DFT results

With SCAN, we obtain for ZrAl2SrO6 [P4/mmm] a volume per atom of 10.0 A^3/atom.

With PET-OMat-S (machine-learned potential), we obtain for TiSi5C6 [P3m1] (+1% uniaxial strain along [11-20]) an energy relative to the unstrained structure of 1.266 meV per atom and a uniaxial normal stress (compression negative) of 3.699 GPa.

Calculations on spinel Ni2ZnO4 (+1% biaxial strain in the (111) plane) with PBEsol yield a N(E) within ~0.4 eV of E_F of 0.536 states/eV per atom, a spin polarization near the Fermi level of 80.73 %, a max. atomic spin moment m_s of 0.806 μ_B, an energy relative to the unstrained structure of 1.786 meV per atom and an average in-plane stress (tensile positive) of 3.038 GPa.

With HSE06@PBE, we obtain for zinc-blende GaAs [F-43m] (-0.8% biaxial strain in the (001) plane) a calculated E_g^dir of 0.914 eV. In the lab, unstrained GaAs (F-43m) shows a band gap of 1.4 eV (300 K).

With r2SCAN+rVV10, we obtain for SnPbCl4 [R-3m] an enthalpy of formation of -1.25 eV per atom.

With PBEsol, we obtain for Mg2HgSeTe2 [Imm2] a volume per atom of 31.5 A^3/atom.

With PBE+U, we obtain for ZnCoO2 [Cm] (-0.75% biaxial strain in the (001) plane) a max. atomic spin moment m_s of 2.517 μ_B.

Calculations on magnesium metasilicate perovskite with PET-MAD-S 1.6 (machine-learned potential) yield a volume per atom of 8.1 A^3/atom. Experimentally, MgSiO3 (Pnma) has a volume of 8.12 Å³/atom (diffraction).

Calculations on berlinite (aluminum phosphate) with PBEsol yield an a-axis lattice constant of 4.987 angstrom, a c of 11.03 angstrom, a crystal density of 2.557 g cm⁻³ and an average nearest-neighbour interatomic distance of 1.570 angstrom. Measurements on AlPO4 (P3121) find a = 4.948, c = 10.95 Å (trigonal alpha-berlinite (alpha-quartz type), powder XRD) and a density of 2.59 g/cm³ (hexagonal, 298 K).

With PW91, we obtain for an isolated sheet of PbO (lead(II) oxide) an IP of 4.72 eV.

With PBEsol, we obtain for ordered HgS0.5Se0.25Te0.25 [P3m1] (P3m1 order with 10% unlike pairs) a crystal density of 7.799 g cm⁻³, an average nearest-neighbour interatomic distance of 2.609 angstrom, an a-axis lattice constant of 4.314 angstrom and a c of 28.34 angstrom.

With rev-vdW-DF2, we obtain for SnMgO2 [P4/nmm] an enthalpy of formation of -1.96 eV per atom.